Task: estimate the r2SCAN meta-GGA result for SiC (P3m1).
Answer: K0 216 GPa
In experiments on SiC (β (3C), F-43m), the bulk modulus is 225 GPa (298 K, from elastic constants).

Q: What does HSEsol+SOC give for HfPd2In (P4/mmm) ((001) plane strained biaxially by -0.8%)?
A: The calculated band gap is 0.00 eV.
In the lab, unstrained HfPd2In (Heusler, Fm-3m) shows a band gap of 0 eV (a metal, no gap).

Q: What does DFT (PBEsol) give for Mg2Sc3MnS8 (R-3m) (at 1 GPa)?
A: The magnetic moment per atom is 0.29 μB/atom.

Task: estimate the DFT (PBEsol) result for L12 Fe3Ga (uniaxial [111] strain of +0.75%).
Answer: magnetic moment per atom 1.72 μB/atom

Q: What does HISS give for C6H4N2S4 (P21/c)?
A: The calculated band gap is 0.50 eV.

Q: What does HSEsol give for PtCo3Ni (R3m) (uniaxial [010] strain of +0.75%)?
A: The calculated band gap is 0.00 eV.

Q: What does HSE06 hybrid DFT give for MgNi2O3 (C2/c) (remark: not the ground state)?
A: The maximum local spin moment is 1.727 μB and the ΔE relative to the Immm configuration is 0.024 meV/atom.

Q: What does HSE06 hybrid DFT give for AlAu3O6 (C2/m) (uniaxial [010] strain of +1%)?
A: The calculated minimum direct band gap is 2.683 eV, the strain energy per atom is 0.915 meV/atom and the σ_uniaxial (tensile > 0) is 2.518 GPa.

Q: What does DFT-LDA give for ordered Nb0.5Ta0.5Ir3 (P-6m2)?
A: The electronic DOS in a window of about ±0.2 eV centered on the Fermi energy is 0.386 states/eV per atom.

Q: What does MVS give for In3Ga5N5As3 (Pmm2)?
A: The electronic DOS in a window of about ±0.4 eV centered on the Fermi energy is 0.056 states/eV per atom.

Q: What does r2SCAN meta-GGA give for Ag3Cd2AsO6 (C2/m)?
A: The formation enthalpy is -0.92 eV per atom.

Q: What does PET-OMat-S (machine-learned potential) give for Li10Zn4O9 (P4_2/nmc) ((001) plane strained biaxially by +0.5%)?
A: The volume per atom is 9.9 Å^3/atom.

Task: estimate the MS2 result for CdCoOS (P4/nmm).
Answer: R at 589 nm 25.98 %, optical constant n at 589 nm 2.677, k at 589 nm 0.973, optical constant n at 193 nm 1.613 and k at 193 nm 1.286

Q: What does r2SCAN+D3(BJ) give for HfTaSnSe6 (P3m1)?
A: The electronic DOS in a window of about ±0.2 eV centered on the Fermi energy is 0.276 states/eV per atom.

Task: estimate the r2SCAN+rVV10 result for AsSb (Fm-3m).
Answer: volume per atom 24.2 Å^3/atom
Measurements on AsSb (R-3m) find a volume of 25.35 Å³/atom (diffraction).

Task: estimate the r2SCAN meta-GGA result for Fe7Ni (Pmmm) ((001) plane strained biaxially by -1.5%).
Answer: magnetic moment per atom 2.46 μB/atom